First-principles data

Task: estimate the PET-OMat-S (machine-learned potential) result for SnAsF in #216 (at 3 GPa).
Answer: V/N 19 Å^3/atom

Task: estimate the SevenNet-0 (machine-learned potential) result for W2Co2CS in Pmn21 (remark: without LO-TO splitting).
Answer: highest Γ-point phonon frequency 573 cm-1

Q: What does SevenNet-0 (machine-learned potential) give for Cr2NbC3 in P-3m1?
A: The bulk modulus is 306 GPa.

Q: What does HSE06@PBE give for AsSbSeTe2 in #160 (remark: doubtful: the step to a band edge, which was taken from another method's bands, may not hold here)?
A: The calculated min. direct gap is 0.255 eV.

Q: What does DFT-PBEsol give for FeCo2NiB2 in #8 (+2% (010) biaxial strain, out-of-plane dimension fixed) (remark: doubtful)?
A: The magnetic moment is 0.7 μB per atom.

Task: estimate the PET-OMAD-S (machine-learned potential) result for Ba2LaNbO6 in #12 ((001)-plane biaxial strain: -2.4%).
Answer: V/N 16 Å^3/atom
As measured, unstrained Ba2LaNbO6 (C2/m) has a volume of 16.10 Å³/atom (diffraction).

Q: What does DFT-PBE give for Fe2Pt3Ni3 in P4mm (-1% biaxial strain in the (001) plane)?
A: The near-Fermi-level density of states (DOS, window half-width ≈ 0.2 eV) is 0.832 states/eV per atom, the spin polarization near EF is -54.03 % and the maximum local spin moment is 3.134 Bohr magnetons.

Task: estimate the DFT-PBEsol result for Li3N in P6/mmm (remark: doubtful).
Answer: εs 11
In experiments on Li3N (P6/mmm), the static permittivity is 6 (along c, infrared reflectivity).